Task: estimate the DFT (PBEsol) result for LiZrRhSn (space group F4̄3m).
Answer: static dielectric constant ε_0 29

Q: What does DFT (PBEsol) give for MnPtGe (space group P6₃/mmc)?
A: The net magnetic moment μ is 1.1 μB/atom.
Experiment gives MnPtGe (P-62c) a saturation moment per atom of 1.1 μB (powder, 1.8 K, SQUID magnetometry).

Task: estimate the PET-OMAD-S (machine-learned potential) result for chalcopyrite AIS ((001) plane strained biaxially by +1.5%).
Answer: V/N 24 Å³/atom
Experiment gives unstrained AgInS2 (I-42d) a volume of 24.16 Å³/atom (diffraction).

Q: What does r2SCAN+SOC give for SrCd₃Al₂ (space group P6/mmm)?
A: The formation energy is -0.1 eV per atom.

Task: estimate the r2SCAN+SOC result for Ta₆PtAl (space group Pm3̄).
Answer: density of states N(E) averaged over approximately E_F ± 0.2 eV 0.936 states/eV per atom

Task: estimate the DFT (r2SCAN) result for PtSn₄ (space group Ccce) (+0.5% [100] uniaxial strain) (remark: doubtful: the k-mesh, or the interpolation on it, may be too coarse).
Answer: a 6.493 Å, b 11.44 Å and cell length c 6.451 Å
When PtSn4 (orthorhombic PtSn4, Ccce) is measured, a = 6.418, b = 11.366, c = 6.384 Å (Ccce setting, diffraction refinement, on the paper's own axes).

Q: What does DFT (PBEsol) give for Pb₂SnZr₃O₉ (space group Cmmm)?
A: The V/N is 14 Å³/atom.

Q: What does PET-OMat-S (machine-learned potential) give for Co₄VGe (space group Pmc2₁)?
A: The min. optical phonon freq. at Γ (imag. as negative) is 70.93 cm⁻¹.

Task: estimate the DFT (r2SCAN) result for RbCO (space group I4/mmm).
Answer: a 4.130 Å, cell length c 13.02 Å, D_calc 3.395 g cm⁻³ and average nearest-neighbor distance 1.771 Å

Task: estimate the PET-OMat-S (machine-learned potential) result for FePt4Zn (space group P4/mmm) (-4.5% biaxial strain in the (001) plane).
Answer: elastic strain energy 48.51 meV per atom and average of the two in-plane principal stresses (tension taken as positive) -13.96 GPa

Q: What does DFT (r2SCAN) give for CuHg₂AlTe₄ (space group Pmn2₁) (-2% [100] uniaxial strain)?
A: The V/N is 31 Å³/atom.

Q: What does DFT (r2SCAN) give for Rb2MnI6 (space group Fm-3m) (on the lattice of K2MnI6)?
A: The density of states N(E) averaged over approximately E_F ± 0.2 eV is 0.383 states/eV per atom, the spin polarisation in the vicinity of the Fermi level is 26.50 % and the highest spin magnetic moment among all atomic sites is 3.742 Bohr magnetons.

Task: estimate the DFT (r2SCAN) result for MoAsP (space group Pca21) (+2% biaxial strain in the (001) plane).
Answer: a 11.69 Å, b 6.610 Å, cell length c 5.076 Å, D_calc 6.835 g cm⁻³, average nearest-neighbor distance 2.358 Å and shortest P–neighbor distance in the first coordination shell 2.197 Å

Q: What does AM05 give for CrNi2Te4 (space group C2/m)?
A: The density of states N(E) averaged over approximately E_F ± 0.2 eV is 0.659 states/eV per atom, the spin polarisation in the vicinity of the Fermi level is 1.24 % and the highest spin magnetic moment among all atomic sites is 2.566 Bohr magnetons.

Q: What does EAM (force field) give for Co₂PtNi₈ (space group C2/m)?
A: The min. optical phonon freq. at Γ (imag. as negative) is 105.8 cm⁻¹.

Q: What does hybrid DFT (HSE06) give for AgCuHgGeS₄ (space group I4̄) (-2% [100] uniaxial strain)?
A: The cell length c is 11.10 Å, the D_calc is 5.514 g cm⁻³, the average nearest-neighbor distance is 2.326 Å, the shortest S–neighbor distance in the first coordination shell is 2.233 Å, the maximum distance from S to its first-shell neighbors is 2.578 Å and the average Poisson strain is 0.812 %.